## ordered GaP0.25Sb0.75 (Cm)
GGA-PBEsol results
volume: 26 Å^3/atom

## intermetallic TaWNb8 (P-1)
r²SCAN results
volume: 18 Å^3/atom

## CsTl2TaO4 (cesium thallium tantalum oxide) (Cm)
HSE results
volume: 24 Å^3/atom

## ZrSn3S8 (zirconium tin sulfide) (R-3m)
r2SCAN+D3(BJ) results
volume: 23 Å^3/atom

## K3In2Br5 (potassium indium bromide) (I4/mmm)
CAM-B3LYP results
volume: 38 Å^3/atom

## PbSnSSe (R-3m), -3% biaxial strain in the (0001) plane
GGA-PBEsol results
volume: 25 Å^3/atom

## ZrGa2 (P6/mmm)
HISS results
volume: 18 Å^3/atom
measured: ZrGa2 (Cmmm): volume 17.69 Å³/atom (diffraction)

## intermetallic Ir2ZnGa (I4/mmm)
HSE results
volume: 14 Å^3/atom

## ordered RhZn0.5Mg0.5 (P4/mmm)
MACE-MPA-0 (machine-learned potential) results
volume: 15 Å^3/atom

## NbAu5 (Cmmm)
GGA-PBEsol results
volume: 17 Å^3/atom

## PdPtF6 (palladium platinum fluoride) (R-3), -0.5% axial strain in the [0001] direction
MACE-MPA-0 (machine-learned potential) results
volume: 15 Å^3/atom
measured: unstrained PdPtF6 (R-3): volume 13.11 Å³/atom (diffraction)

## Nb5WC3 (niobium tungsten carbide) (P3m1)
r²SCAN results
volume: 14 Å^3/atom

## intermetallic YPt (Cmcm)
SevenNet-l3i5 (machine-learned potential) results
volume: 22 Å^3/atom

## AuCu2PSe4 (I-42m)
MACE-MPA-0 (machine-learned potential) results
volume: 22 Å^3/atom

## VWMoSi6 (vanadium tungsten molybdenum silicide) (Fmm2)
GGA-PBEsol results
volume: 13 Å^3/atom

## Hf2TiCoV4Ge4 (Amm2), P = 10 GPa
HSE results
volume: 15 Å^3/atom

## NbW3S2Se6 (P3m1)
r2SCAN+D3(BJ) results
volume: 20 Å^3/atom

## BaPbF2Br2 (P4mm)
r²SCAN results
volume: 24 Å^3/atom

## intermetallic HfTaGa (Fmmm)
r²SCAN results
volume: 18 Å^3/atom

## Ba2SrCaAg (P4/mmm)
vdW-DF-cx results
volume: 46 Å^3/atom

## KNaCu2Te2 (potassium sodium copper telluride) (C2/m)
HSE results
volume: 27 Å^3/atom

## B1 PbSe, under biaxial strain of +1% in the (110) plane
rVV10 results
volume: 31 Å^3/atom
measured: unstrained PbSe (Fm-3m): volume 28.45 Å³/atom (120 K, diffraction)

## Nb10CoRh (C2/m), -3% biaxial strain in the (100) plane
HSE results
volume: 16 Å^3/atom

## L12 Pt3Mg
r²SCAN results
volume: 15 Å^3/atom
measured: Pt3Mg (P4/mmm): volume 14.00 Å³/atom (diffraction)